Simulation summary

Crystal, Space group, Case, expt., Functional, Remark, Result
monoclinic Ge2H2Cl4, P21/c, cell parameters taken from Si2H2Cl4, -, r²SCAN+rVV10, -, calculated E_g (direct) 4.523 eV
triclinic C4N5S3, P-1, -, "volume 13.91 Å³/atom (293 K, diffraction)", LDA, -, mean atomic volume 12 Å³ per atom
monoclinic SnWSe4, C2/m, -, -, HSE, -, calculated energy gap 0.0 eV
Ga4Se3S, P63mc, -, -, MACE-MPA-0+D3(BJ) (machine-learned potential), -, elastic tensor component C44 11.90 GPa; Poisson's ratio (Voigt–Reuss–Hill average) 0.253
LaSnO2Br, Fmm2, -, -, MACE-MPA-0 (machine-learned potential), -, transverse elastic wave velocity in the polycrystal 2.233 km s⁻¹; elastic Debye temperature θ_D 270.2 K
orthorhombic In3GaAs2Sb2, Amm2, +2% (010) biaxial strain, -, r²SCAN, -, mean atomic volume 31 Å³ per atom
orthorhombic CoIn2, Fddd, -, "a = 5.3, b = 9.405, c = 17.858 Å (295 K, X-ray diffraction, on the paper's own axes), density 8.68 g/cm³ (CuMg2 type)", GGA-PBEsol, -, cell length a 5.149 angstrom; lattice constant b 9.378 angstrom; cell length c 17.57 angstrom; mass density 9.036 g/cc; mean NN distance 2.646 angstrom
tetragonal U3Si2C2, I4/mmm, -, -, GGA-PBEsol, -, net magnetic moment μ 0.6 Bohr magnetons per atom
Hf4AlC2As, P-6m2, -, -, LDA, -, formation energy -0.9 eV/atom
triclinic Cd2SnPbP3Bi, P1, -, -, r²SCAN, doubtful: the gap is so narrow that the bands may be crossed or inverted, calculated E_g (direct) 0.068 eV
MoPd8, I4/mmm, +0.75% biaxial strain in the (001) plane, -, HSE, -, strain-induced change in total energy 1.109 meV per atom; direction-averaged in-plane stress σ_ip (positive for tension) 1.444 GPa
trigonal RhAgNiAl5, P3m1, at 6 GPa, -, HSE12s, -, density of electronic states g(E) within roughly 0.2 eV on either side of the Fermi level 0.183 states/eV per atom
tetragonal NbSiSe, P4/nmm, -0.8% (001) biaxial strain, -, rSCAN, -, density of electronic states g(E) within roughly 0.2 eV on either side of the Fermi level 0.395 states/eV per atom
tetragonal Cd5OTe4, I-4m2, -, -, GGA-PBEsol, -, elastic Debye temperature θ_D 149.8 K
tetragonal Ba3Tl2O6, I4/mmm, -, -, LDA, -, density of electronic states g(E) within roughly 0.4 eV on either side of the Fermi level 0.089 states/eV per atom
tetragonal Sc3IrRhGa, I4/mmm, -, -, GAM, -, mean atomic volume 18 Å³ per atom